Simulation summary

NbNa₃S₄ in P4̄3m | r2SCAN | heat of formation -1.28 eV/atom
Zn₃Ti₂Li₃ in P4mm | PBE | cell volume per atom 16.1 Å³ per atom
HfLa₂N₂Te₂ in P6̄m2 | LDA | DOS within ~0.2 eV of EF 0.488 states/eV per atom
ZnCdMg₆Se₈ in C2/m | LDA | heat of formation -1.00 eV/atom
HgLiB₂C₂ in P3̄m1 | PBE | heat of formation 0.00 eV/atom
MoSe₂, sheet, +1% biaxial strain in its plane | PBE0@PBE | EA 3.14 eV
D0c AlPt₃ | LDA (remark: doubtful: it includes the strain energy of another functional's geometry) | energy per atom referenced to the P4/mbm structure 2.20 meV per atom
ZrSiO₄ in F4̄3m | GW (G0W0@PBEsol) | calculated E_gap 7.17 eV; vs experiment: ZrSiO4 (I41/amd): band gap 7.1 eV (estimate from synchrotron-excited luminescence spectra)
Ni₂Ir₃RuSi₃ in P3m1 | MACE-MPA-0 (machine-learned potential) | cell volume per atom 14.4 Å³ per atom
WLiO₃ in R3̄c | PBE | bulk modulus 142 GPa
Cu3Ti-type SnCu₃ | BLYP | cell volume per atom 15.7 Å³ per atom; vs experiment: volume 14.05 Å³/atom (diffraction)
TiRuNiPt in P4mm | PBEsol | DOS within ~0.2 eV of EF 1.076 states/eV per atom | mean Fermi velocity ⟨vF⟩ 2.115 10⁵ m/s